DFT results

Crystal, Symmetry, Case, Functional, Remark, Formation energy from the elements [eV per atom], experiment
Cu2Cd0.667Mg0.333SiSe4, No. 31, disordered solid solution, r2SCAN meta-GGA, -, -0.53, -
anti-CdI2-type CTa2, -, -, r2SCAN meta-GGA, -, -0.70, formation enthalpy -51 kcal/mol (298 K)
ZrxHf1−xO2 (x = 0.25), No. 14, disordered solid solution, r2SCAN meta-GGA, -, -3.79, -
Si2.875Fe0.125N4, No. 176, disordered solid solution, r2SCAN meta-GGA, -, -1.20, -
C15 Au2Bi, -, -, r2SCAN meta-GGA, -, 0.02, -
NixMg1−xO (x = 0.5), No. 225, disordered solid solution, r2SCAN+U, -, -2.15, -
IrAl1−xScx (x = 0.767), No. 221, disordered solid solution, r2SCAN meta-GGA, -, -1.09, -
Sb(SeO3)2, R3, -, r2SCAN+rVV10, -, -0.90, -
CdxZn1−xSe (x = 0.75), No. 186, disordered solid solution, r2SCAN+rVV10, -, -0.74, -
(LaxGd1−x)2O3 (x = 0.625), No. 164, disordered solid solution, r2SCAN meta-GGA, -, -3.67, -
Cu2FeSnSe4, I-42m, -, r2SCAN meta-GGA, -, -0.36, "formation enthalpy -254 kJ/mol (298.15 K, calorimetry of direct synthesis from the elements)"
CdxGe1−xSe (x = 0.75), No. 186, disordered solid solution, r2SCAN+rVV10, "The cell didn't keep the structure that is given, since its atoms moved up to 1.9 Å from their sites and it was strained by 5%, so its values are those of a distorted form", -0.53, -
I3LiZn, No. 2, -, r2SCAN+rVV10, -, -0.91, -
AgGa3As2Se2, P-4m2, -, r2SCAN meta-GGA, -, -0.48, -
LuVxAs1−xO4 (x = 0.75), No. 141, disordered solid solution, r2SCAN meta-GGA, -, -3.08, -
CaSnxZr1−xO3 (x = 0.375), No. 62, disordered solid solution, r2SCAN meta-GGA, -, -3.19, -
TaSe, R-3m, -, r2SCAN+rVV10, -, -0.69, -
Zr0.5Th0.5Ge2, Cmcm, random alloy, r2SCAN meta-GGA, -, -0.58, -
(TaxV1−x)2GaC (x = 0.75), No. 194, disordered solid solution, r2SCAN meta-GGA, -, -0.57, -
CaxSr1−xSiO3 (x = 0.875), No. 2, disordered solid solution, r2SCAN meta-GGA, -, -3.26, -
N-Nb2O5, -, -, r2SCAN meta-GGA, -, -2.88, Nb2O5 (phase not stated): formation enthalpy -462.96 kcal/mol (298 K)
NiPd2Te6, No. 162, -, r2SCAN+rVV10, -, -0.31, -
NbPS, No. 71, -, r2SCAN meta-GGA, -, -0.96, -
Ir2Al9, P21/c, -, r2SCAN meta-GGA, -, -0.55, -
Mg2S2SeZn, No. 36, -, r2SCAN meta-GGA, -, -1.37, -
Ba5Br6O4Si, No. 15, -, r2SCAN+rVV10, -, -2.90, -
OS8, No. 29, -, r2SCAN+rVV10, -, -0.13, -
ReSi, No. 198, -, r2SCAN meta-GGA, -, -0.29, "formation enthalpy -52.7 kJ/mol (cubic, 298 K, uncertainty 20.9 kJ/mol)"
Ba2Sn0.722Zr0.278O4, I4/mmm, random alloy, r2SCAN meta-GGA, -, -2.83, -
AgInxAl1−xTe2 (x = 0.75), No. 122, disordered solid solution, r2SCAN+rVV10, -, -0.34, -
Cl4ErH2Pr, No. 187, -, r2SCAN+rVV10, -, -2.08, -
CoxSc1−xPt3 (x = 0.5), No. 221, disordered solid solution, r2SCAN meta-GGA, -, -0.60, -